Computed values

| Formula | Symmetry | Case | Theory | Remark | Result | experiment |
|---|---|---|---|---|---|---|
| PdTiGe | P-62m | +2% uniaxial strain along [1-100] | DFT-PBEsol | - | density of states within about 0.2 eV of the Fermi level 0.491 states/eV per atom; energy relative to the unstrained cell 2.733 meV/atom; uniaxial stress, positive in tension 2.944 GPa | - |
| Ga5InP6 | Pmm2 | - | GFN1-xTB (tight binding) | - | lowest optical phonon at the zone centre (negative if imaginary) 56.31 cm⁻¹ | - |
| carbon oxysulfide | R3m | at 3 GPa | HSE06+D3 | - | calculated band gap 5.6 eV | - |
| GaZn3Cu4Ba2 | P-4m2 | - | DFT-r2SCAN | - | formation energy -0.1 eV/atom | - |
| FeYB | P4/nmm | - | PBEsol+DMFT | - | largest lasting moment of a d shell in the paramagnet 0.441 μB; largest instantaneous moment of a d shell 1.760 μB; mass enhancement of the quasiparticles 1.337 | - |
| HfSrSb2O8 | P-3m1 | - | HSE06+BSE | - | binding energy of the lowest direct exciton 1.178 eV; energy of the lowest bright exciton 2.925 eV; onset of strong absorption (10 per μm) 2.827 eV; reflectance at 589 nm 10.96 %; refractive index at 589 nm 1.990 | - |
| C5H5NTe3 | P-1 | - | r²SCAN+D3(BJ) | - | volume 15 Å³/atom | - |
| AlIrY | P-62m | - | PET-OMat-S (machine-learned potential) | - | elastic constant C44 51.92 GPa; Poisson's ratio (Hill average) 0.364; longitudinal speed of sound in a polycrystal 4.298 km/s; transverse speed of sound in a polycrystal 1.990 km/s; elastic Debye temperature 248.9 K | - |
| Ba3Ge4 | Immm | at 3 GPa | DFT-PBEsol | - | density of states within about 0.2 eV of the Fermi level 0.530 states/eV per atom | - |
| Ni2Fe7 | P-3m1 | - | PET-OMat-S (machine-learned potential) | - | shear modulus (Hill average) 65.23 GPa; Young's modulus (Hill average) 172.1 GPa; elastic constant C11 279.1 GPa; elastic constant C12 114.2 GPa; elastic constant C13 85.64 GPa; elastic constant C33 297.6 GPa | - |
| PtNiMo2 | Pmm2 | at 4 GPa | EAM (force field) | - | volume 14 Å³/atom | - |
| trigonal Se | P3121 | +1.5% uniaxial strain along [11-20] | vdW-DF2 | doubtful | hole mass (harmonic mean over directions) 0.424 m_e | unstrained Se (trigonal, P3121): hole mass 1.4 m_e (density-of-states) |
| Pt7Fe2 | P-31m | +1.5% uniaxial strain along [0001], other dimensions held | MEAM (force field) | - | energy relative to the unstrained cell 3.661 meV/atom; uniaxial stress, positive in tension 5.307 GPa | - |
| double perovskite MoZnBa2O6 | - | - | DFT-r2SCAN | - | formation energy -2.6 eV/atom | - |
| rock-salt hafnium mononitride | - | - | DFT-PBEsol | - | transverse speed of sound in a polycrystal 3.556 km/s; elastic Debye temperature 522.7 K | Debye temperature 291 K (NaCl type, 298 K, diffraction, X-ray Debye-Waller factors) |
| MoNbO5 | P4/nmm | - | PBEsol+SOC | - | density of states within about 0.4 eV of the Fermi level 0.310 states/eV per atom | - |
| InGeBi | Cm | - | HISS | - | volume 26 Å³/atom | - |
| TiFeO3 | Pm-3m | - | DFT-PBEsol | doubtful | volume 10 Å³/atom | TiFeO3 (R-3): volume 10.53 Å³/atom (diffraction) |
| Zr3TeSeS4 | - | sheet | rSCAN | - | hole mass (harmonic mean over directions) 0.270 m_e | - |
| oxygen | P4_2/mnm | - | DFT-r2SCAN | - | net magnetic moment 1.0 μB/atom | - |
| Rb3SeO4F | I4/mcm | - | SevenNet-0 (machine-learned potential) | without LO-TO splitting | highest zone-center phonon frequency 813 cm-1 | - |
| PbCd3SeTe3 | Pmm2 | +1% biaxial strain in the (001) plane | DFT-PBEsol | - | volume 36 Å³/atom | - |
| potassium hexafluoroantimonate(V) | Fm-3m | +1.5% uniaxial strain along [001], other dimensions held | DFT-PBEsol | - | mean electronic relative permittivity 1.653; long-wavelength refractive index (mean over directions) 1.286; birefringence (extraordinary less ordinary index) -0.002 | - |
| YAgPo2 | Imma | - | DFT-r2SCAN | - | formation energy -0.7 eV/atom | - |
| Al4Ir2Fe | P4_2/mmc | - | MACE-MPA-0 (machine-learned potential) | - | formation energy -0.7 eV/atom | - |
| CdAg7 | Fm-3m | - | SevenNet-0 (machine-learned potential) | - | formation energy 0.0 eV/atom | - |
| InPt4La | Cmmm | - | AM05 | - | reflectance at 589 nm 61.27 %; refractive index at 589 nm 2.616; extinction coefficient at 589 nm 3.734; refractive index at 193 nm 1.667; extinction coefficient at 193 nm 1.541 | - |
| Pb2TiSnO6 | Fm-3m | - | SevenNet-0 (machine-learned potential) | - | longitudinal speed of sound in a polycrystal 5.457 km/s; transverse speed of sound in a polycrystal 2.786 km/s; elastic Debye temperature 392.6 K | - |
| Sc2Ni2Ge3 | Cmcm | -0.5% biaxial strain in the (001) plane | DFT-PBEsol | - | volume 15 Å³/atom | - |
| UFeGa5 | P4/mmm | - | DFT-PBEsol | - | lattice constant a 4.200 Å; lattice constant c 6.593 Å; density 9.174 g/cm³; mean distance to the nearest neighbour 2.586 Å | a = 4.261, c = 6.734 Å (HoGa5Co type) |
| AgNiMg2 | Fm-3m | - | DFT-PBEsol | - | elastic constant C44 59.94 GPa; Poisson's ratio (Hill average) 0.332; longitudinal speed of sound in a polycrystal 4.694 km/s; transverse speed of sound in a polycrystal 2.353 km/s; elastic Debye temperature 313.8 K | - |
| Nb8Re | I4/mmm | at 8 GPa | DFT-r2SCAN | - | lattice constant a 9.731 Å; lattice constant c 3.209 Å; density 10.16 g/cm³; mean distance to the nearest neighbour 2.771 Å; shortest distance from Nb to its first shell of neighbours 2.753 Å; longest distance from Nb to its first shell of neighbours 3.283 Å | - |